First-principles data

Formula & Symmetry & Case & Functional & Result & expt. \\
\hline
SnHfN2 & Ima2, no. 46 & - & LDA & unit-cell parameter a 5.924 Å; b-axis length 7.922 Å; c lattice constant 5.515 Å; mass density 8.347 g/cm³; average nearest-neighbor distance 2.064 Å; Hf–neighbour distance averaged over the 4 closest atoms 2.037 Å & - \\
TiPtCuAl3 & Amm2, no. 38 & Zn_Cu, 25% Zn substitution & PBEsol & unit-cell parameter a 3.884 Å; b-axis length 3.694 Å; c lattice constant 12.09 Å; mean dopant–neighbour distance over the 12 closest atoms 2.750 Å; per-atom volume change ΔV/V0 0.744 % & - \\
HfZrS4 & P-3m1 & Al substituting for Zr, 1 in 4 & PBE+D3(BJ) & unit-cell parameter a 3.597 Å; c lattice constant 11.34 Å; mean dopant–neighbour distance over the 6 closest atoms 2.446 Å; per-atom volume change ΔV/V0 -2.363 % & - \\
Cu2AlGaO4 & P-3m1, no. 164 & Zn_Cu, 1/8 substitution & PBE & unit-cell parameter a 2.953 Å; c lattice constant 11.56 Å; mean dopant–neighbour distance over the 2 closest atoms 1.971 Å; per-atom volume change ΔV/V0 1.119 % & - \\
Sr2TiRuO6 & P4/mmm, no. 123 & - & PBE & unit-cell parameter a 5.608 Å; c lattice constant 3.897 Å & - \\
MnZnTe2 & - & slab model of the (10-10) surface, around 11 Å in thickness & PBE & unit-cell parameter a 4.118 Å; b-axis length 6.622 Å; average nearest-neighbor distance 2.834 Å; vertical distance between the top and bottom atoms 9.682 Å & - \\
Zr2TiN3 & Immm & - & PBEsol & unit-cell parameter a 3.146 Å; b-axis length 4.462 Å; c lattice constant 9.428 Å & - \\
PdAu & - & slab model of the (11-20) surface, parent-cubic {110} orientation, with a thickness of about 7 Å & PBE & unit-cell parameter a 4.936 Å; b-axis length 4.975 Å; average nearest-neighbor distance 2.774 Å; vertical distance between the top and bottom atoms 5.673 Å & - \\
MnP-type PdSi & - & - & PBEsol & unit-cell parameter a 5.578 Å; b-axis length 3.416 Å; c lattice constant 6.105 Å & a = 5.599, b = 3.381, c = 6.133 Å (diffraction, on the paper's own axes) \\
SnGeO4 & I-4m2, no. 119 & - & r2SCAN & unit-cell parameter a 3.863 Å; c lattice constant 9.686 Å; mass density 5.866 g/cm³; average nearest-neighbor distance 1.920 Å; closest atom–atom distance 1.864 Å & - \\
Sc5InN6 & Cmmm & Ge substituting for N (site 3 of 4), 1 in 12 & PBE & unit-cell parameter a 4.668 Å; b-axis length 14.03 Å; c lattice constant 4.616 Å; mean dopant–neighbour distance over the 6 closest atoms 2.503 Å; per-atom volume change ΔV/V0 6.777 % & - \\
HfSnSSe3 & P3m1, no. 156 & Sb_Se (site 1 of 3), 1/12 substitution & PBE+D3(BJ) & unit-cell parameter a 3.737 Å; c lattice constant 11.88 Å; mean dopant–neighbour distance over the 3 closest atoms 2.937 Å; per-atom volume change ΔV/V0 -0.847 % & - \\
BaSrGa4Te8 & C2, no. 5 & - & PBEsol & unit-cell parameter a 10.64 Å; b-axis length 8.298 Å; c lattice constant 10.63 Å & - \\
WP2 & C2/m & - & PBE & unit-cell parameter a 8.526 Å; b-axis length 3.190 Å; c lattice constant 7.508 Å; mass density 9.162 g/cm³; average nearest-neighbor distance 2.396 Å; β (conventional cell) 119.2 deg & a = 8.49, b = 3.162, c = 7.456 Å (alpha, monoclinic OsGe2-type, single crystal, single-crystal X-ray diffraction, on the paper's own axes), density 9.3 g/cm³ (α) \\
CsCl-type ZrRu & - & - & PBEsol & unit-cell parameter a 3.232 Å; mass density 9.460 g/cm³; average nearest-neighbor distance 2.799 Å; closest atom–atom distance 2.799 Å & a = 3.25 Å (diffraction) \\
InGa7Se8 & Pm & - & PBE+D3(BJ) & unit-cell parameter a 6.601 Å; b-axis length 3.809 Å; c lattice constant 15.98 Å; β (conventional cell) 90.06 deg & - \\